Computed values

Compound, Symmetry, Case, Theory, Remark, EA [eV], expt.
LaB₅C, P4mm, "(110) face, slab thickness = 5.9 Å", PBE, -, 4.42, -
PbZnSSe, P3m1, "(11-20) face, slab thickness = 5.9 Å", LDA, "doubtful: the cells may differ in a second way, such as a distortion that only some of them made, so their differences needn't come from the stated change", 3.88, -
AlCl₃, -, "Ge_{Al} in a sheet, 25% Ge substitution", PBE, -, 6.11, -
alpha-GeS, -, "2D slab, layer count 4", optB88-vdW, -, 3.41, GeS (Pnma): electron affinity 4.11 eV (photoemission ionisation energy minus band gap)
CsScF₄, I-4m2, "(100) face, slab thickness = 8.1 Å", PBE, -, 1.66, -
ordered InSe₀.₅S₀.₅, R3m, "2D slab, layer count 2", PBE, doubtful, 4.88, -
CsBSe₃, P2₁/c, "(001) face, slab thickness = 8.9 Å", PBE, -, 2.85, -
gamma-GaSe, -, "2D slab, layer count 2", r2SCAN+D3(BJ), -, 3.64, GaSe (phase not stated): electron affinity 3.35 eV
Ge2N2O, Cmc21, "(010) surface, 11.6 Å film", PBE, -, 4.70, -
Si5C, I-4m2, "(100) surface, 7.1 Å film, hydrogen-capped", PBEsol, -, 3.99, -
YTaO₄, I-4m2, "(100) face, slab thickness = 4.0 Å", PBE, -, 2.64, -
SnPtS2Se2, Pm, "sheet, 1 layer", PBE+D3(BJ), doubtful, 4.54, -
Tl₅InI₆, -, 2D slab, PBE, doubtful, 2.58, -
ordered Mo₀.₅W₀.₅Se₂, -, 2D slab, HSE06, -, 3.51, -
Zn₂SnO₄, Pbam, "(010) face, slab thickness = 4.9 Å", PBE, -, 4.57, Zn2SnO4 (Fd-3m): electron affinity 4.33 eV
Bi₃SbTe₆, Cm, "2D slab, layer count 3", LDA, doubtful, 4.82, -